Computed values

C12H6Se6 (C2/c), at 6 GPa by r²SCAN+D3(BJ) => cell volume per atom 11.8 A^3/atom; vs observed: C12H6Se6 (C2/c) at ambient pressure: volume = 16.01 Å³/atom (295 K, diffraction)
Li2HgBr4 (Ama2) by DFT-r2SCAN => cell volume per atom 28.8 A^3/atom
Ga3Al2P4As (R3m) by DFT-PBEsol => cell volume per atom 20.7 A^3/atom
orthorhombic Hf2TiSiO8 (Cmm2, no. 35), -3% (001) biaxial strain by SevenNet-0 (machine-learned potential) => cell volume per atom 10.6 A^3/atom
tetragonal Y4Rh3Pt (P4/mmm, no. 123), +2% (110) biaxial strain by DFT-r2SCAN => cell volume per atom 20.7 A^3/atom
monoclinic Ti4CoNi3 (Cm, no. 8), ordered Cm structure with 50% unlike-atom pairs by r²SCAN+rVV10 => cell volume per atom 13.2 A^3/atom
rhombohedral CaZnGe2O6 (R-3, no. 148) by DFT-PBEsol => cell volume per atom 12.4 A^3/atom; vs observed: CaZnGe2O6 (C2/c): volume = 12.01 Å³/atom (298 K, diffraction)
trigonal MgCd2Te3 (P3m1, no. 156) by PET-OMAD-S (machine-learned potential) => cell volume per atom 33.9 A^3/atom
orthorhombic Sr3Zn6Al3PbGe2 (Fmm2, no. 42) by PET-OMat-S (machine-learned potential) => cell volume per atom 22.1 A^3/atom
monoclinic Ba2BiSbO2Te3 (Cm, no. 8) by DFT-r2SCAN => cell volume per atom 30.4 A^3/atom
orthorhombic Cr2Ni2AgAu3 (Fmmm, no. 69) by BEEF-vdW => cell volume per atom 15.9 A^3/atom
tetragonal Mg2Pt2ZnIn (P-4m2, no. 115), pressure: 8 GPa by DFT-r2SCAN => cell volume per atom 18.4 A^3/atom
tetragonal HgAl2Po4 (I-4, no. 82), +1% (001) biaxial strain by GAM => cell volume per atom 40.2 A^3/atom
tetragonal MgLaIrGe2 (I-4m2, no. 119), [001] axis strained uniaxially by +3.6% by DFT-PBEsol => cell volume per atom 19.5 A^3/atom
tetragonal NbCu2Co (P4/mmm, no. 123) by SCAN+rVV10 => cell volume per atom 12.6 A^3/atom
triclinic C18H12Br4 (P-1, no. 2), pressure: 2 GPa by rVV10 => cell volume per atom 11.2 A^3/atom
tetragonal Mo2RhCo (P4/mmm, no. 123) by MACE-MPA-0 (machine-learned potential) => cell volume per atom 13.9 A^3/atom
orthorhombic CaZrSe3 (Pnma, no. 62) by PET-OMAD-S (machine-learned potential) => cell volume per atom 23.8 A^3/atom
monoclinic KH2PO3Te (Cm, no. 8) by WC => cell volume per atom 16.5 A^3/atom
monoclinic Te3Se4 (C2/m, no. 12), pressure: 3 GPa by DFT (LDA) (remark: doubtful: it relaxed to a cell whose proportions differ from the given one's by over 8%) => cell volume per atom 26.0 A^3/atom
tetragonal Lu2CuO4 (I4/mmm, no. 139) by DFT-r2SCAN => cell volume per atom 11.8 A^3/atom
NpN2 (Fm-3m) by DFT-HSE06 => cell volume per atom 11.8 A^3/atom; vs observed: volume = 12.57 Å³/atom (298 K, diffraction)
Zn5SeTe4 (I-4m2) by DFT-PBEsol => cell volume per atom 26.8 A^3/atom
Sr2CoAsO6 (I4/m) by DFT-PBEsol (remark: not the ground state) => cell volume per atom 11.2 A^3/atom